Computed values

[rSCAN] Zr₆CdGa (Pm3̄, cubic): computed energy gap = 0.00 eV
[HSE12] NaBrF₂ (P6₃/mmc, hexagonal): computed energy gap = 3.65 eV
[HSEsol] HfSc3Ir2 (Fmm2), on the lattice of HfSc3Co2: computed energy gap = 0.00 eV
[HSE06] La₃P₂O (Immm, orthorhombic): computed energy gap = 0.00 eV
[HSE06] ScBr₂I (Cmcm, orthorhombic): computed energy gap = 2.45 eV
[HSE06+D3(BJ)] VCdBr4 (C2/m): computed energy gap = 2.90 eV
[PBEsol] Ta₄Au (Fmmm, orthorhombic), (010) in-plane biaxial strain of -3%: computed energy gap = 0.00 eV
[r2SCAN] Al3N2Sb (P3m1), on the lattice of Al3N2As: computed energy gap = 0.00 eV
[HSE06] PbBrI (P2₁/m, monoclinic), (100) in-plane biaxial strain of +1%: computed energy gap = 3.16 eV
[HSE12s] Cu₇Ga (Fm3̄m, cubic), in the Cu₇Si lattice: computed energy gap = 0.00 eV
[LDA] Cd₆S₅Se (Pmm2, orthorhombic): computed energy gap = 0.59 eV
[HSE06] TiIr₅P (P4/mmm, tetragonal): computed energy gap = 0.00 eV
[GW (G0W0 from r²SCAN)] Cd₅S₄Te (P3m1, trigonal), in the Hg₅S₄Te lattice: computed energy gap = 0.58 eV [lab value: CdS0.8Te0.2 (alloy): optical gap = 2.0 eV (film, direct allowed transition, Tauc plot)]
[r²SCAN0] Pb₄S₃Se (P4/mmm, tetragonal), in the Ca₄S₃Se lattice: computed energy gap = 0.89 eV
[r2SCAN] CoSiO₃ (Pmma, orthorhombic): computed energy gap = 1.11 eV
[PBEsol] V₂TaWGe₈ (P1̄, triclinic): computed energy gap = 0.00 eV
[HSE06] Al₄CN₂O (I4̄2m, tetragonal), at p = 6 GPa: computed energy gap = 3.05 eV
[HSE06] MgCdPb2As4 (I-4), on the lattice of MgCdPb2P4: computed energy gap = 0.37 eV
[HSE06] CsRb3S2 (P-4m2): computed energy gap = 2.79 eV
[HSE06] CdCo₂P₂ (I4/mmm, tetragonal): computed energy gap = 0.00 eV
[HSE06] Cd₂HgS₂Te (P3m1, trigonal): computed energy gap = 0.20 eV
[PBEsol+DMFT] Hf₄CoMg (P4/mmm, tetragonal): computed energy gap = 0.00 eV
[r²SCAN-L] Ta₂Se (P4/nmm, tetragonal), ε_[100] = +1.6%, uniaxial: computed energy gap = 0.00 eV [lab value: unstrained Ta2Se (P4/nmm): band gap = 0 eV (a metal, no gap)]
[DD-RSH-CAM] Rb₂HgZnF₆ (Fm3̄m, cubic): computed energy gap = 6.87 eV
[PBEsol] La₂Rh₃Ge (R3̄m, rhombohedral), -4.5% equibiaxial strain in (0001), other strain components zero: computed energy gap = 0.00 eV
[PBEsol] SrLaAuGa (F4̄3m, cubic): computed energy gap = 0.00 eV
[HSEsol] CuZnIn₂ (P6₃/mmc, hexagonal), in the IrZnIn₂ lattice: computed energy gap = 0.00 eV
[PBEsol] WMoRu₄Ag₂ (Amm2, orthorhombic): computed energy gap = 0.00 eV
[DSH] Ge₃S₅Se (Cm, monoclinic): computed energy gap = 1.26 eV
[HSE06] R-Nb2O5 (C2/m), -3% uniaxial strain along [001], other dimensions held: computed energy gap = 3.55 eV [lab value: unstrained Nb2O5 (phase not stated): band gap = 3.4 eV (approximate)]
[PBEsol] CsRbAgSb (Ama2, orthorhombic), (001) in-plane biaxial strain of +3%: computed energy gap = 1.11 eV
[optB86b-vdW] Hg₂Cd₃S₅ (R3m, rhombohedral), in the Hg₂Zn₃S₅ lattice: computed energy gap = 0.47 eV